First-principles data

Calculations on FePt4Ni7 (P-1) with MACE-MPA-0 (machine-learned potential) yield an atomic volume of 12.7 Å3/atom.

With DFT (PBEsol), we obtain for MgGaAlO4 (Imma) an atomic volume of 10.0 Å3/atom.

Calculations on Ba3SrIn4P4 (I4mm) with DFT (r2SCAN) yield an atomic volume of 32.3 Å3/atom.

Calculations on Zn2Si2PAs3 (C2) with DFT (PBEsol) yield an atomic volume of 20.7 Å3/atom.

Calculations on Sc4ZrAg5 (P4/mmm) with DFT (r2SCAN) yield an atomic volume of 19.9 Å3/atom.

Calculations on CuNi2AlTe4 (I-4) with PET-OMat-S (machine-learned potential) yield an atomic volume of 25.5 Å3/atom.

Calculations on HfCrAuSi2 (I-4m2) with PET-OMat-S (machine-learned potential) yield an atomic volume of 16.0 Å3/atom.

With DFT (r2SCAN), we obtain for VHfTaC3 (I4mm) an atomic volume of 10.9 Å3/atom.

Calculations on AuGaTe2 (Ibam) with r²SCAN+D3(BJ) yield an atomic volume of 28.8 Å3/atom.

Calculations on Zn3S2Se (P31m) with DFT (PBEsol) yield an atomic volume of 20.2 Å3/atom.

With BLYP, we obtain for WZ AlAs an atomic volume of 24.3 Å3/atom. In the lab, AlAs (F-43m) shows a volume of 22.67 Å³/atom (diffraction).

With r²SCAN+SOC, we obtain for NbV2Mo (P4/mmm) an atomic volume of 15.0 Å3/atom.

With DFT (PBEsol), we obtain for C40 VSi2 (P6422) an atomic volume of 12.5 Å3/atom. Experiment gives VSi2 (P6422) a volume of 12.82 Å³/atom (diffraction).

Calculations on CsHg2TlTe2Se2 (C2) with LAK yield an atomic volume of 41.1 Å3/atom.

With DFT (r2SCAN), we obtain for Y3RuAu2 (P4/mmm) an atomic volume of 21.8 Å3/atom.

With PET-OMat-S (machine-learned potential), we obtain for In2GeS5 (P1) an atomic volume of 29.6 Å3/atom.

Calculations on CaInN (P4/nmm) with PET-OMat-S (machine-learned potential) yield an atomic volume of 18.7 Å3/atom.

With DFT (r2SCAN), we obtain for Fe2Pt2PdNi (Cm) an atomic volume of 13.6 Å3/atom.

With MACE-MPA-0 (machine-learned potential), we obtain for CaAu2Al (R-3m) an atomic volume of 21.7 Å3/atom.

Calculations on LiSrP (Pnma) with PET-OMAD-S (machine-learned potential) yield an atomic volume of 21.0 Å3/atom.

Calculations on Hf3Ru2Pd (P4/mmm) with DFT (PBEsol) yield an atomic volume of 16.9 Å3/atom.

Calculations on Ge5Si (C2/m) with DFT (PBEsol) yield an atomic volume of 22.3 Å3/atom.

Calculations on Na2HfI6 (R-3) with PET-OMat-S+D3(BJ) (machine-learned potential) yield an atomic volume of 36.7 Å3/atom.

With DFT (PBEsol), we obtain for LiAg5Sc2Bi4 (C2/m) an atomic volume of 21.8 Å3/atom.

Calculations on Se3S5 (P1) with rev-vdW-DF2 yield an atomic volume of 25.6 Å3/atom.

Calculations on ZrPd8 (Immm) with PET-MAD-S 1.6 (machine-learned potential) yield an atomic volume of 15.6 Å3/atom.

With DFT (r2SCAN), we obtain for RuIr8 (I4/mmm) an atomic volume of 14.1 Å3/atom.

Calculations on ordered Hf0.6Ti0.4Se2 (C2/m) with r²SCAN+D3(BJ) yield an atomic volume of 24.0 Å3/atom.

Calculations on CaCuSi2 (Cmcm) with hybrid DFT (HSE06) yield an atomic volume of 18.5 Å3/atom.

Calculations on BaCaRuAlO6 (F-43m) with DFT-LDA (remark: not the ground state; doubtful) yield an atomic volume of 11.2 Å3/atom.

With DFT (PBEsol), we obtain for YbNiC2 (Amm2) an atomic volume of 11.6 Å3/atom.

With rev-vdW-DF2, we obtain for CuAgBiF8 (Cm) an atomic volume of 14.9 Å3/atom.